Simulation summary

Within hybrid DFT (HSE06), Ga1 K3 P2 (space group Ibam) is found to have a computed VBM–CBM gap of 1.5 eV.
NaLa2TaO6 (space group P21/c) was studied in DFT (r2SCAN), where its computed VBM–CBM gap equals 4.5 eV.
Fe3 Mg3 O16 P4 (space group P1) was studied in r²SCANh, where its computed VBM–CBM gap equals 2.8 eV.
Within hybrid DFT (HSE06), Li2Ni3F8 (space group C2/m) is found to have a computed VBM–CBM gap of 6.1 eV.
Within r²SCAN+rVV10, F4 Hg3 Se1 (space group Cc) is found to have a computed VBM–CBM gap of 1.8 eV.
Rh1 S5 Y6 (space group C2/m) was studied in DFT (r2SCAN), where its computed VBM–CBM gap equals 0.0 eV.
Within r²SCANh, CuHg2AlSe4 (space group I-4) is found to have a computed VBM–CBM gap of 0.8 eV.
Within hybrid DFT (HSE06), Cd3ZnTe4 (space group P-43m) is found to have a computed VBM–CBM gap of 1.7 eV.
Ga1 O3 Si1 (space group P-31m) was studied in hybrid DFT (HSE06), where its computed VBM–CBM gap equals 5.5 eV.
Within hybrid DFT (HSE06), calcium-ferrite-type CaGa2O4 (space group Pnma) is found to have a computed VBM–CBM gap of 5.0 eV.
La2 Se1 Sn1 (space group I4_1/amd) was studied in hybrid DFT (HSE06), where its computed VBM–CBM gap equals 0.0 eV.
As1 In1 Se1 (space group Pnma) was studied in hybrid DFT (HSE06), where its computed VBM–CBM gap equals 1.0 eV.
MgZn4Te5 (space group P3m1) was studied in DD-r²SCANH with spin-orbit coupling, where its computed VBM–CBM gap equals 2.3 eV.
Ca1 Ce1 O8 V2 (space group I-4m2) was studied in r²SCAN+rVV10, where its computed VBM–CBM gap equals 2.0 eV.
Hf3 N1 Zr1 (space group Pm) was studied in DFT (r2SCAN), where its computed VBM–CBM gap equals 0.0 eV.
Within DFT (r2SCAN), Ba4 O10 Ti3 (space group Fmm2) is found to have a computed VBM–CBM gap of 2.8 eV.
Within hybrid DFT (HSE06), Cu2 Ge1 S2 Te1 (space group Imm2) is found to have a computed VBM–CBM gap of 1.1 eV.
Within hybrid DFT (HSE06), Lu1 Mo1 O4 (space group C2/c) is found to have a computed VBM–CBM gap of 1.5 eV.
Within r²SCAN+rVV10, Ga1 S3 Si1 (space group P-31m) is found to have a computed VBM–CBM gap of 1.6 eV.
Cr5 S8 (space group C2/m) was studied in r²SCAN+rVV10, where its computed VBM–CBM gap equals 0.0 eV.
K1 Nb1 S5 (space group P2_1/c) was studied in r²SCANh, where its computed VBM–CBM gap equals 2.2 eV.
Ga2AlN3 (space group Imm2) was studied in evGW0, where its computed VBM–CBM gap equals 4.4 eV. In experiments on Ga2AlN3 (alloy, P63mc), the band gap is 4.09 eV (film, photoluminescence peak).
Ga1 Ge1 Pt4 Sc2 (space group P4/mmm) was studied in DFT (r2SCAN), where its computed VBM–CBM gap equals 0.0 eV.
Within DD-r²SCANH with spin-orbit coupling, Cu1 Ge1 In1 Se4 (space group I-4) is found to have a computed VBM–CBM gap of 1.7 eV. In experiments on Cu1 Ge1 In1 Se4 (tetragonal), the band gap is 1.3 eV.
Li2CaGeO4 (space group I-42m) was studied in hybrid DFT (HSE06), where its computed VBM–CBM gap equals 6.2 eV.
Within hybrid DFT (HSE06), Ca1 Cu2 O2 (space group I4_1/amd) is found to have a computed VBM–CBM gap of 2.7 eV.
Within hybrid DFT (HSE06), Cd1 Ge1 In2 N4 (space group Pmn2_1) is found to have a computed VBM–CBM gap of 1.4 eV.
rocksalt BaTe was studied in hybrid DFT (HSE06), where its computed VBM–CBM gap equals 2.3 eV.
Within HSE06+D3, Be2 S1 Te1 (space group I-42d) is found to have a computed VBM–CBM gap of 2.9 eV.
Ba1 F6 K1 Li1 Zn1 (space group F-43m) was studied in DFT (r2SCAN), where its computed VBM–CBM gap equals 6.7 eV.
Within DD-RSH-CAM with spin-orbit coupling, Se4 Sn1 Zn2 (space group I-4) is found to have a computed VBM–CBM gap of 2.0 eV.
SrNb2O4 (space group Pbcm) was studied in DD-r²SCANH with spin-orbit coupling, where its computed VBM–CBM gap equals 2.0 eV.